| Crystal | Space group | Case | Functional | Remark | Result | expt. |
|---|---|---|---|---|---|---|
| Sr5Si2As | Fmmm, no. 69 | Sb_As center, 1/4 substitution | mBEEF | - | N(E) within ~0.4 eV of EF 0.282 states/eV per atom | - |
| A15 trivanadium silicide | - | - | r²SCAN | - | N(E) within ~0.4 eV of EF 1.181 states/eV per atom | - |
| SrLa4 | I4/mmm, no. 139 | Y_Sr center, 1/5 substitution | GGA-PBEsol | - | N(E) within ~0.4 eV of EF 1.571 states/eV per atom | - |
| HfTiAl4 | F-43m, no. 216 | Pb_Al center, 1/32 substitution | r2SCAN+SOC | - | N(E) within ~0.4 eV of EF 0.420 states/eV per atom | - |
| RuIr3 | P63/mmc | Co substituting for Ru, 1 in 6 | GGA-PBEsol | - | N(E) within ~0.4 eV of EF 1.094 states/eV per atom; spin polarisation in the vicinity of the Fermi level -1.61 %; total spin moment per cell 2.093 Bohr magnetons; max. atomic spin moment ms 1.560 Bohr magnetons | - |
| epsilon-FeSi-type nickel monosilicide | - | C_Si center, 1/16 substitution | r²SCAN | - | N(E) within ~0.4 eV of EF 0.292 states/eV per atom | - |
| Po2S3O | Pn-3m | - | rSCAN | - | N(E) within ~0.4 eV of EF 0.278 states/eV per atom | - |
| Sr6ZnIn | C2/m, no. 12 | neutral H_i center, cell size N_atoms = 32 | r²SCAN | doubtful: the average over energy may be far from the value at the Fermi level itself, and can even change the other way | N(E) within ~0.4 eV of EF 0.839 states/eV per atom | - |
| Hf2MnFeIr2Al2 | P-4m2, no. 115 | - | r²SCAN | - | N(E) within ~0.4 eV of EF 0.500 states/eV per atom; spin polarisation in the vicinity of the Fermi level 9.45 %; max. atomic spin moment ms 3.886 Bohr magnetons | - |
| Y3AlC3 | Pmma, no. 51 | O_C center (next to 1 Al), 1/12 substitution | HSE | - | N(E) within ~0.4 eV of EF 0.247 states/eV per atom | - |
| In4SbSe3 | I4/mmm, no. 139 | neutral Sb_Se center (site 2 of 2), cell size N_atoms = 32 | GGA-PBEsol | - | N(E) within ~0.4 eV of EF 0.311 states/eV per atom | - |
| CaRh2B2 | Fddd, no. 70 | neutral Vac_B center, cell size N_atoms = 30 | optB88-vdW | - | N(E) within ~0.4 eV of EF 0.254 states/eV per atom | - |
| La5Rh2In | Fmmm, no. 69 | Pd_Rh center, 1/8 substitution | HSE | - | N(E) within ~0.4 eV of EF 0.854 states/eV per atom | - |
| V6MnIn | Pm-3, no. 200 | neutral Va_Mn center, cell size N_atoms = 32 | r²SCAN | - | N(E) within ~0.4 eV of EF 1.002 states/eV per atom | - |
| NdCrO4 | I41/amd | - | PBEsol+SOC | - | N(E) within ~0.4 eV of EF 1.188 states/eV per atom; max. atomic spin moment ms 2.830 Bohr magnetons; largest absolute orbital contribution to an atom's magnetic moment 2.640 Bohr magnetons | ordered moment = 0.66 μB (for Cr, at 2 K, by neutron diffraction, on a powder) |
| Sc2Pt2Ga | Immm | - | r2SCAN+D3(BJ)-ATM+SOC | - | N(E) within ~0.4 eV of EF 0.602 states/eV per atom | - |